First-principles data

1. SrRh2O6 (P-31m): DFT-PBEsol (remark: doubtful) volume 13.5 Å³/atom
2. Nb₁₂BiSb₃ (Fm3̄): DFT-PBEsol volume 18.1 Å³/atom
3. Sc₂NbVO₈ (Amm2): MACE-MPA-0 (machine-learned potential) volume 14.1 Å³/atom
4. TiMoGe (Pnma): DFT-r2SCAN volume 15.8 Å³/atom
5. MgMn₄ZnSe₆ (Amm2): SevenNet-0 (machine-learned potential) volume 23.9 Å³/atom
6. wolframite indium tantalate: DFT-HSE06 volume 12.1 Å³/atom; vs experimental value: volume = 11.98 Å³/atom (diffraction)
7. ZrRhAs (F4̄3m): DFT-r2SCAN volume 18.7 Å³/atom
8. Y₄SnSbS₂ (P2/m): DFT (LDA) volume 23.8 Å³/atom
9. Cu₂CdSnS₄ (CCdTS) (Fmm2): DFT-PBEsol (remark: doubtful: it relaxed to a cell whose proportions differ from the given one's by over 8%) volume 20.8 Å³/atom
10. BaIr₂Sn₂ (P4/nmm): PET-MAD-S 1.6 (machine-learned potential) volume 23.4 Å³/atom
11. BaAgBiS₃ (P2₁/m): r2SCAN+D3(BJ)-ATM volume 26.0 Å³/atom
12. Mg₂ZnCdS₄ (Cm): MS-B86bl volume 23.1 Å³/atom
13. Au2CuSn4 (C2/m): DFT-HSE06 volume 22.8 Å³/atom
14. CoFePtNi (P2/m): EAM (force field) volume 11.7 Å³/atom
15. Ba2PtAuAl4 (Amm2): DFT-PBEsol volume 24.1 Å³/atom
16. Nb₃VIr₄ (I4/mmm): PET-OMAD-S (machine-learned potential) volume 15.1 Å³/atom